DFT results

| compound | symmetry | system | method | V/N [Å^3/atom] | experimental value |
|---|---|---|---|---|---|
| NaAlSn3 | Pnma | - | HSE06+D3 | 27.1 | - |
| Ba2ReH7 | Fmm2 | - | DFT-r2SCAN | 14.4 | - |
| Tc2YGe2 | I4/mmm | - | DFT-r2SCAN | 18.1 | - |
| Zr2ScN3 | Pnnm | - | DFT-r2SCAN | 11.8 | - |
| V4Ta2O9 | P-1 | - | r²SCAN+U | 11.5 | - |
| Al3GaCaON4 | R3m | - | DFT-r2SCAN | 11.3 | - |
| BaCd17Pb | R3m | - | DFT-r2SCAN | 23.9 | - |
| TeO2 | P-421m | - | HSE06+D3 | 16.6 | TeO2 (P41212): volume = 14.66 Å³/atom (diffraction) |
| CuCsTeSe3 | P213 | - | DFT-r2SCAN | 36.6 | - |
| Na4Cu2MnTiO8 | P-1 | - | r²SCAN+U | 10.4 | - |
| HfSi2O6 | Pbcn | - | DFT-r2SCAN | 12.5 | - |
| ScMnFe4 | F-43m | - | DFT-r2SCAN | 14.0 | - |
| Zn6NiK2 | P321 | - | DFT-r2SCAN | 26.0 | - |
| Cd3Ag2SiSe6 | Cc | - | r²SCAN+rVV10 | 24.9 | - |
| alpha-ThSi2-type LaSi2 | I41/amd | - | DFT-r2SCAN | 21.9 | - |
| 1T-lithium vanadium disulfide | - | - | r²SCANh | 16.0 | volume = 15.19 Å³/atom (diffraction) |
| Al6HgSr4O14 | I-42m | - | DFT-r2SCAN | 16.6 | - |
| Zn3Mn | P63/mmc | - | DFT-r2SCAN | 14.0 | Zn3Mn (Pm-3m): volume = 14.38 Å³/atom (diffraction) |
| MgIn3SnP5 | Cm | - | r²SCAN+rVV10 | 25.2 | - |
| ceria (cerium dioxide) | - | ISPIN = 1 | HSE06+D3 | 12.8 | CeO2 (Fm-3m): volume = 13.19 Å³/atom (295 K, diffraction) |
| vanadium(II) fluoride | Pmn21 | - | r²SCAN+U | 12.8 | VF2 (P42/mnm): volume = 12.44 Å³/atom (diffraction) |
| Ga3Pd | P42/mnm | - | DFT-r2SCAN | 18.7 | - |
| CuLu2KO4 | P-3m1 | - | DFT-r2SCAN | 14.8 | - |
| SnGaAgSiP4 | I-4 | - | DFT-r2SCAN | 21.4 | - |